At the HSE06 hybrid DFT level, YGe (I4_1/amd) (remark: doubtful: it includes the strain energy of another functional's geometry) shows an E_form of -0.96 eV/atom. At the DFT (PBEsol) level, SnNi3 (Pmmn) shows an E_form of -0.23 eV/atom. When SnNi3 (LT, P63/mmc) is measured, the formation enthalpy is -99.6 kJ/mol, or -0.258 eV/atom (298 K, nominal composition Ni0.74Sn0.26, tin solution calorimetry). According to SG4, Ba4GeTeBr2 (P2/m) has an E_form of -1.48 eV/atom. According to DFT (PBEsol), SnCdPb2Se4 (R3m) has an E_form of -0.49 eV/atom. At the HSE06 hybrid DFT level, Al2B6P2Sb5As (Cm) (remark: doubtful: it includes the strain energy of another functional's geometry) shows an E_form of 0.26 eV/atom. At the DFT-LDA level, FeSeS (P2_13) (remark: doubtful: it includes the strain energy of another functional's geometry) shows an E_form of -0.64 eV/atom. According to r2SCAN meta-GGA, GaAlNAs (Pmn21) (remark: doubtful: it includes the strain energy of another functional's geometry) has an E_form of -0.67 eV/atom. According to PET-OMAD-S (machine-learned potential), Pd6Pt3AlLi2 (C2/m) has an E_form of -0.42 eV/atom. At the PET-OMAD-S (machine-learned potential) level, SnPbMgSe3 (P3m1) shows an E_form of -0.72 eV/atom. According to DFT (PBEsol), SnSi2Ge3 (C2/m) has an E_form of 0.08 eV/atom. According to BEEF-vdW, Hg4CdZnSe2Te4 (C2) (remark: doubtful: it includes the strain energy of another functional's geometry) has an E_form of -0.14 eV/atom. At the DFT-LDA level, Y3RhIn2Al3 (P-62m) (remark: doubtful: it includes the strain energy of another functional's geometry) shows an E_form of -0.69 eV/atom. According to r²SCAN+rVV10, NiPd2Te2 (Ibam) has an E_form of -0.31 eV/atom. According to r²SCAN+rVV10, Pb7MgSe4S4 (Cm) (remark: doubtful: it includes the strain energy of another functional's geometry) has an E_form of -0.80 eV/atom. According to DFT-LDA, Zn2BeSeTe2 (P3m1) (remark: doubtful: it includes the strain energy of another functional's geometry) has an E_form of -0.45 eV/atom. According to r²SCAN+rVV10, Cu4PtCo (P-3m1) (remark: doubtful: it includes the strain energy of another functional's geometry) has an E_form of 0.03 eV/atom. According to PET-MAD-S 1.6 (machine-learned potential), Ta2NbB4 (P1) has an E_form of -0.85 eV/atom. At the HSE06 hybrid DFT level, Au5Zn2 (C2/c) (remark: doubtful: it includes the strain energy of another functional's geometry) shows an E_form of -0.16 eV/atom. At the DFT (PBEsol) level, orthorhombic platinum monosilicide shows an E_form of -0.73 eV/atom. In the lab, it shows a formation enthalpy of -120 kJ/mol (298.15 K). According to MACE-MPA-0+D3(BJ) (machine-learned potential), Sr3BaPBr5 (Imm2) has an E_form of -2.16 eV/atom. At the r²SCAN+D3(BJ) level, Al3TeSe3 (Pm) (remark: doubtful: it includes the strain energy of another functional's geometry) shows an E_form of -0.69 eV/atom. According to AM05, Mo2ZrHfSi2 (Pmn2_1) (remark: doubtful: it includes the strain energy of another functional's geometry) has an E_form of -0.78 eV/atom. According to r²SCAN-L, SnGa2In (P4/nmm) (remark: doubtful: it includes the strain energy of another functional's geometry) has an E_form of 0.15 eV/atom. At the DFT (PBEsol) level, NiCoGe (Pmc2_1) shows an E_form of -0.29 eV/atom.